Crystal  Symmetry  System  observed  Functional  Remark  Result
PtS6SnV  Cm  -  -  r2SCAN+D3(BJ)  -  lattice constant a 12.75 Å; lattice parameter b 3.514 Å; lattice parameter c 8.213 Å; ρ 5.153 g/cm3; mean nearest-neighbor separation 2.405 Å; angle between the a and c axes of the conventional cell 102.6 deg
Mg2PbTe4Zn  Pm  -  -  r²SCAN  -  lattice constant a 7.613 Å; lattice parameter b 4.533 Å; lattice parameter c 8.703 Å; ρ 5.065 g/cm3; mean nearest-neighbor separation 2.753 Å; angle between the a and c axes of the conventional cell 114.8 deg
CdHgTe8Zn6  Cm  ε_[010] = +3%, uniaxial  -  r²SCAN  -  lattice constant a 29.84 Å; lattice parameter b 4.518 Å; lattice parameter c 7.495 Å; ρ 5.860 g/cm3; mean nearest-neighbor separation 2.673 Å; shortest Cd–X distance (X in the first shell) 2.785 Å
wurtzite-stannite Cu2MgSe4Si  -  ε_[010] = -0.5%, uniaxial  Cu2MgSe4Si (Pmn21): a = 7.953, b = 6.797, c = 6.507 Å (single crystal, 293 K, single-crystal X-ray diffraction, on the paper's own axes); unstrained Cu2MgSe4Si (orthorhombic, Pmn21): density = 4.676 g/cm³ (single crystal, calculated from X-ray cell)  HSE06  -  lattice constant a 7.994 Å; lattice parameter b 6.797 Å; lattice parameter c 6.541 Å; ρ 4.629 g/cm3; mean nearest-neighbor separation 2.354 Å; shortest Se–X distance (X in the first shell) 2.280 Å
AuCuSn8  C222  +0.8% (010) biaxial strain  -  r²SCAN  -  lattice constant a 6.460 Å; lattice parameter b 11.84 Å; lattice parameter c 6.486 Å; ρ 8.102 g/cm3; mean nearest-neighbor separation 2.797 Å; shortest Au–X distance (X in the first shell) 2.898 Å
AuBr6Se2  P-1  at 3 gigapascals  -  r2SCAN+D3(BJ)  -  lattice constant a 3.948 Å; lattice parameter b 7.528 Å; lattice parameter c 8.599 Å; ρ 5.737 g/cm3; mean nearest-neighbor separation 2.403 Å; shortest Br–X distance (X in the first shell) 2.327 Å
Co2RhNi2Al5  Amm2  -1% biaxial strain in the (010) plane  -  r²SCAN  -  lattice constant a 2.818 Å; lattice parameter b 4.109 Å; lattice parameter c 20.25 Å; ρ 6.701 g/cm3; mean nearest-neighbor separation 2.442 Å; shortest Rh–X distance (X in the first shell) 2.491 Å
CuInSn  F-43m  -  -  r²SCAN  -  lattice constant a 6.352 Å; ρ 7.699 g/cm3; mean nearest-neighbor separation 2.751 Å; shortest Cu–X distance (X in the first shell) 2.751 Å; largest Cu–ligand distance in the first coordination shell 2.751 Å
SnGe4Se3Te2  I4mm  -1% biaxial strain in the (110) plane  -  r²SCAN  -  lattice constant a 4.129 Å; lattice parameter c 29.80 Å; ρ 5.893 g/cm3; mean nearest-neighbor separation 2.674 Å; shortest Ge–X distance (X in the first shell) 2.536 Å; largest Ge–ligand distance in the first coordination shell 3.316 Å
SeV2  P4/nmm  ε_[001] = +0.8%, uniaxial  -  r2SCAN+D3(BJ)  -  lattice constant a 3.129 Å; lattice parameter c 9.563 Å; ρ 6.416 g/cm3; mean nearest-neighbor separation 2.537 Å; shortest Se–X distance (X in the first shell) 2.504 Å; largest Se–ligand distance in the first coordination shell 2.626 Å
C12H16Cl4N2O6Pt  P-1  at 2 GPa  C12H16Cl4N2O6Pt (P-1): a = 6.955, b = 8.519, c = 8.979 Å (173 K, X-ray diffraction, on the paper's own axes)  r2SCAN+D3(BJ)  -  lattice constant a 6.771 Å; lattice parameter b 8.073 Å; lattice parameter c 8.463 Å; ρ 2.543 g/cm3; mean nearest-neighbor separation 1.226 Å; shortest C–X distance (X in the first shell) 1.078 Å
HfO6Si2  C222  -  -  r²SCAN  -  lattice constant a 5.164 Å; lattice parameter b 9.816 Å; lattice parameter c 5.967 Å; ρ 3.630 g/cm3; mean nearest-neighbor separation 1.649 Å; shortest O–X distance (X in the first shell) 1.612 Å
AuMgY2  Fm-3m  +1% (111) biaxial strain  -  r²SCAN  -  lattice constant a 7.371 Å; ρ 6.619 g/cm3; mean nearest-neighbor separation 3.152 Å; shortest Au–X distance (X in the first shell) 3.146 Å; largest Au–ligand distance in the first coordination shell 3.207 Å; out-of-plane strain normal to (111) -0.640 %
Ba3O9W2  R-3m  at 1.5 gigapascals  -  HSE06  -  lattice constant a 5.711 Å; lattice parameter c 20.81 Å; ρ 7.827 g/cm3; mean nearest-neighbor separation 2.083 Å; shortest Ba–X distance (X in the first shell) 2.773 Å; largest Ba–ligand distance in the first coordination shell 3.019 Å
OZn  R3m  -  OZn (zincite, P63mc): density = 5.6 g/cm³ (synthetic)  r²SCAN  -  lattice constant a 3.236 Å; lattice parameter c 23.58 Å; ρ 5.687 g/cm3; mean nearest-neighbor separation 1.976 Å
Cl3Np  P63/m  -  a = 7.405, c = 4.27 Å (hexagonal), density = 5.56 g/cm³ (hexagonal)  PBEsol  -  lattice constant a 7.283 Å; lattice parameter c 4.194 Å; ρ 5.920 g/cm3; mean nearest-neighbor separation 2.849 Å; shortest Cl–X distance (X in the first shell) 2.849 Å; largest Cl–ligand distance in the first coordination shell 2.869 Å
C4H3Cl2NS  P21/c  at 1.5 gigapascals  C4H3Cl2NS (P21/c): a = 4.243, b = 17.151, c = 9.164 Å (single crystal, 293 K, single-crystal X-ray diffraction, on the paper's own axes)  r2SCAN+D3(BJ)  -  lattice constant a 3.953 Å; lattice parameter b 16.37 Å; lattice parameter c 8.791 Å; ρ 1.964 g/cm3; mean nearest-neighbor separation 1.329 Å; shortest N–X distance (X in the first shell) 1.296 Å
RhNiPt2Al4  Imm2  -0.8% uniaxial strain along [010]  -  r²SCAN  doubtful: the k-mesh, or the interpolation on it, may be too coarse  lattice constant a 5.951 Å; lattice parameter c 12.25 Å
Cr2Mo3  P4/mmm  -  -  r²SCAN  -  lattice constant a 3.036 Å; lattice parameter c 15.17 Å; ρ 9.309 g/cm3; mean nearest-neighbor separation 2.620 Å; shortest Mo–X distance (X in the first shell) 2.611 Å; largest Mo–ligand distance in the first coordination shell 3.247 Å
Au2CuSn4  R-3m  -  -  r²SCAN  -  lattice constant a 4.468 Å; lattice parameter c 27.57 Å; ρ 9.743 g/cm3; mean nearest-neighbor separation 2.713 Å
CsI6MnSc  P312  -3% (0001) biaxial strain  -  PBEsol  -  lattice constant a 7.098 Å; lattice parameter c 9.031 Å; ρ 4.190 g/cm3; mean nearest-neighbor separation 2.941 Å; shortest Mn–X distance (X in the first shell) 2.834 Å; largest Mn–ligand distance in the first coordination shell 2.834 Å
Ag5Li3  P4/mmm  -1% (110) biaxial strain  -  r²SCAN  -  lattice constant a 2.893 Å; lattice parameter c 16.56 Å; ρ 6.710 g/cm3; mean nearest-neighbor separation 2.814 Å; shortest Ag–X distance (X in the first shell) 2.738 Å; largest Ag–ligand distance in the first coordination shell 2.926 Å
NaRhS2  P-3m1  -  -  r²SCAN  -  lattice constant a 3.600 Å; lattice parameter c 6.336 Å; ρ 4.436 g/cm3; mean nearest-neighbor separation 2.516 Å
thiourea (CH4N2S) phase VI  Pnma  at 3 GPa  -  r2SCAN+D3(BJ)  -  lattice constant a 6.634 Å; lattice parameter b 24.17 Å; lattice parameter c 5.391 Å; ρ 1.755 g/cm3; mean nearest-neighbor separation 1.140 Å; shortest S–X distance (X in the first shell) 1.702 Å